Calculated properties

compound; symmetry; system; experimental value; theory; remark; total magnetic moment per atom [μ_B/atom]
tetragonal Fe₃GaIn₂; #123; -; -; PBEsol; doubtful; 0.95
tetragonal W₂VO₆; #136; -; -; MVS; -; 0.32
YCr2Si2; I4/mmm; -; -; TM; -; 0.00
Hf2VS2Se4; P-3m1; -; -; rVV10; -; 0.12
monoclinic Co₃Ag₂Cu₂; #12; -; -; PBEsol; -; 0.68
hexagonal UCoGa; #189; -; saturation moment per atom 0.2167 μB (spontaneous magnetization); r2SCAN; doubtful; 0.53
tetragonal Fe₄IrPdGe₂; #115; -; -; HISS; -; 1.56
trigonal BaCo₂F₆; #162; -; -; PBEsol+SOC; -; 0.67
rhombohedral CoNi; #166; -; Co0.5Ni0.5 (alloy, Fm-3m): saturation moment per atom 1.14 μB; r²SCAN+SOC; -; 1.23
tetragonal europium hydride chloride; #129; uniaxial [110] strain of +1%, laterally clamped; -; PBEsol; -; 2.33
KReBr6; R-3; -3% biaxial strain in the (0001) plane; -; LDA; -; 0.25
ScPt2Ni; I4/mmm; -; -; HSE06; -; 0.30